DFT results

r²SCAN predicts that monoclinic YGaN<sub>2</sub> in Cm, no. 8 (remark: doubtful: it includes the strain energy of another functional's geometry) has a formation energy of -1.05 eV per atom. GGA-PBE predicts that CdHg4STe4 in Imm2 has a volume of 34.3 Å³ per atom. PET-OMAD-S (machine-learned potential) gives rhombohedral Ti<sub>2</sub>VTa<sub>2</sub>C<sub>5</sub> in R-3m, no. 166 (+3% biaxial strain in the (0001) plane) a volume of 10.5 Å³ per atom. GGA-PBEsol gives triclinic Ge<sub>2</sub>HfSiN<sub>4</sub>O<sub>2</sub> in P1, no. 1 (-1% uniaxial strain along [010]) a hole mass (harmonic mean over directions) of 4.063 m_e. revPBE predicts that CuGa2O4 in Fd-3m (remark: not the ground state; doubtful) has a density of states within about 0.4 eV of the Fermi level of 0.483 states/eV per atom. r²SCAN predicts that KAsGeO in R3m has a mean electron effective mass of 0.42 electron masses. EAM (force field) gives hexagonal MoPb<sub>2</sub> in P6<sub>4</sub>22, no. 181 (-2.25% uniaxial strain along [1-100]) an energy relative to the unstrained cell of 3.661 meV/atom and a uniaxial stress, positive in tension of -2.104 GPa. RPBE predicts that rhombohedral LaBiFe<sub>2</sub>O<sub>6</sub> in R32, no. 155 (at 5 GPa) has a computed band gap of 0.00 eV. In experiments on LaBiFe2O6 (orthorhombic perovskite, Pnma) at ambient pressure, the band gap is 2.17 eV (ceramic, UV-Vis-NIR diffuse reflectance). GGA-PBE gives Cr4Co2B in Fd-3m a formation energy of 0.08 eV per atom. vdW-DF-cx gives CrMoN2 in Pmm2 (-1% biaxial strain in the (001) plane) a computed band gap of 0.00 eV. GGA-PBEsol predicts that cubic LiRhIn<sub>2</sub> in Fm-3m, no. 225 has a volume of 16.6 Å³ per atom. r²SCAN gives tetragonal ZrOS in P4/nmm, no. 129 (-2% uniaxial strain along [110]) a lowest optical phonon at the zone centre (negative if imaginary) of 165.7 cm⁻¹. r²SCAN gives AlB2-type YB<sub>2</sub> a volume of 12.1 Å³ per atom. Experimentally, it has a volume of 12.12 Å³/atom (diffraction). GGA-PBEsol predicts that orthorhombic LuYNi<sub>2</sub>In in Amm2, no. 38 has a density of states within about 0.2 eV of the Fermi level of 0.550 states/eV per atom. CHGNet 0.3.0 (machine-learned potential) predicts that cubic HfRu in Pm-3m, no. 221 (on the lattice of HfCo) has a shear modulus (Hill average) of 41.67 GPa, a Young's modulus (Hill average) of 119.4 GPa, an elastic constant C11 of 337.7 GPa, an elastic constant C12 of 275.7 GPa, an elastic constant C44 of 50.76 GPa and a Poisson's ratio (Hill average) of 0.433. GGA-PBE gives tetragonal Cs<sub>2</sub>AgBiIBr<sub>5</sub> in I4mm, no. 107 a hole mass (harmonic mean over directions) of 0.389 m_e. GGA-PBE predicts that AgCuAs₂S₂ in Pmn2₁, No. 31 (biaxially strained by -1% in the (010) plane) has a computed band gap of 0.00 eV. PBE+D3(BJ) gives trigonal BeCl<sub>2</sub> in P-3m1, no. 164 (+1.6% uniaxial strain along [1-100]) a lattice constant a of 3.265 Å, a density of 2.530 g/cm³, a mean distance to the nearest neighbour of 2.235 Å, a shortest distance from Cl to its first shell of neighbours of 2.235 Å, a longest distance from Cl to its first shell of neighbours of 2.293 Å and a mean transverse strain of -0.412 %. Measurements on unstrained BeCl2 (phase not stated) find a density of 1.9 g/cm³ (298 K). PBE+D3 gives Sb2Si3O9 in P63/m a volume of 13.9 Å³ per atom. HSE06@PBE predicts that monoclinic Mg<sub>3</sub>In<sub>2</sub>GeO<sub>8</sub> in Cm, no. 8 has a computed smallest direct gap of 3.568 eV. PBE+D3(BJ) predicts that monoclinic SnPtS<sub>4</sub> in C2/m, no. 12 (at 3 GPa) has a density of states within about 0.4 eV of the Fermi level of 0.282 states/eV per atom. Tersoff (force field) gives Ge5Si in P-3m1 (-2% biaxial strain in the (0001) plane) (remark: without LO-TO splitting) a highest zone-center phonon frequency of 445 cm⁻¹. r²SCAN gives tetragonal Tl<sub>2</sub>PdCl<sub>4</sub> in P4/mmm, no. 123 a volume of 30.8 Å³ per atom. Measurements on Tl2PdCl4 (P4/mmm) find a volume of 31.39 Å³/atom (diffraction). GW (G0W0@PBE) gives rhombohedral GaAl<sub>3</sub>O<sub>6</sub> in R3, no. 146 (+1.5% biaxial strain in the (0001) plane) a computed band gap of 7.34 eV. Experiment gives GaAl3O6 (alloy, R-3c) a band gap of 7.88 eV (film, XPS energy-loss onset).